Calculations on orthorhombic perovskite BTO with HISS+SOC (remark: doubtful) yield a hole effective mass (harmonic mean over directions) of 1.287 m0. With DFT (PBEsol), we obtain for K$_{2}$MgCl$_{2}$I$_{2}$ (space group I4/mmm) (P = 1.5 GPa) a calculated lowest direct bandgap of 3.783 eV. Calculations on AuGe$_{4}$ (space group Ccce) with r2SCAN meta-GGA yield a DOS near E$_{F}$ (about ±0.2 eV) of 0.373 states/eV per atom. Calculations on Mg$_{3}$S$_{2}$Se (space group R3m) with r2SCAN+SOC yield a calculated band gap of 3.4 eV. With GW (G0W0@PBE), we obtain for potassium chloride (KCl) a calculated lowest direct bandgap of 8.140 eV. Experiment gives it a band gap of 8.4 eV (direct). Calculations on MnAl$_{2}$Ge (space group Cmcm) (AFM, alternating (001) planes) with r2SCAN meta-GGA yield a total magnetic moment per atom of 0.0 μ_B/atom. Calculations on Ag$_{2}$CdSiSe$_{2}$Te$_{2}$ (space group Fmm2) (+2% equibiaxial strain in (001)) with HSE06 hybrid DFT yield a calculated lowest direct bandgap of 0.979 eV, a strain energy E$_{s}$ of 3.067 meV/atom and a mean in-plane stress (negative in compression) of 0.939 GPa. With r2SCAN+D3(BJ), we obtain for chlorine (Cl) (space group Pbca) a volume of 27 Å^3/atom. When Cl (Cmce) is measured, the volume is 27.53 Å³/atom (22 K, diffraction). With r2SCAN meta-GGA, we obtain for Y$_{3}$NbO$_{7}$ (space group Cmcm) ((001) in-plane biaxial strain of +2.4%, no out-of-plane cell relaxation) a hole effective mass (harmonic mean over directions) of 1.927 m0, a strain energy E$_{s}$ of 15.32 meV/atom and a mean in-plane stress (negative in compression) of 7.353 GPa. With PET-OMat-S (machine-learned potential), we obtain for PdAu$_{2}$ (space group Cmmm) an E − E(I4/mmm ordering) of -7.887 meV/atom. Calculations on AgCu$_{3}$Al$_{3}$ (space group R3m) with r2SCAN meta-GGA yield a DOS near E$_{F}$ (about ±0.2 eV) of 0.269 states/eV per atom. With PET-OMat-S (machine-learned potential), we obtain for Y$_{4}$Co$_{2}$InGa$_{3}$ (space group Cm) a volume of 21 Å^3/atom. Calculations on K$_{3}$NiO$_{2}$ (space group P4$_{2}$/mnm) (-2% equibiaxial strain in (110)) with PET-OMat-S (machine-learned potential) yield a strain energy E$_{s}$ of 3.699 meV/atom and a mean in-plane stress (negative in compression) of -1.403 GPa. With HSEsol, we obtain for CdMg$_{3}$S$_{3}$Te (space group R3m) a calculated band gap of 2.4 eV. With r2SCAN meta-GGA, we obtain for GeHf$_{4}$C$_{4}$Sn (space group I-4) a calculated lowest direct bandgap of 0.825 eV. With HSE06 hybrid DFT, we obtain for Ag$_{3}$Cd$_{2}$AsO$_{6}$ (space group C2/m) (strained +1.2% in shear between [010] and [100]) a calculated band gap of 1.4 eV. Calculations on Al$_{4}$N$_{3}$P (space group R3m) with DFT (PBEsol) yield a volume of 12 Å^3/atom. Calculations on Ca5MgSe6 (space group P-62m) with HSE06 hybrid DFT yield a calculated lowest direct bandgap of 3.200 eV. With r2SCAN+D3(BJ), we obtain for thiophosphoryl trifluoride (PSF$_{3}$) (space group Pmn2$_{1}$) (P = 8 GPa) an average electron effective mass of 0.72 m0. With r2SCAN meta-GGA, we obtain for Fe$_{5}$B$_{2}$ (space group Cmmm) an E$_{f}$ of -0.2 eV atom⁻¹. With DFT (PBEsol), we obtain for Ti6CrNi5 (space group Cmmm) an E$_{f}$ of -0.3 eV atom⁻¹. Calculations on Ni$_{9}$AlSn$_{2}$ (space group I4/mmm) (I4/mmm site ordering, fraction of unlike pairs = 56%) with GAM yield a calculated band gap of 0.0 eV. With PBEsol+SOC, we obtain for CeFeO3 (space group R-3c) (remark: doubtful) a DOS near E$_{F}$ (about ±0.2 eV) of 1.428 states/eV per atom, a maximum site-projected spin moment of 2.227 Bohr magnetons and a largest absolute orbital contribution to an atom's magnetic moment of 0.460 Bohr magnetons. Calculations on In4CuO7 (space group C2/m) with DFT (PBEsol) yield a Debye temperature derived from elastic moduli of 320.0 K.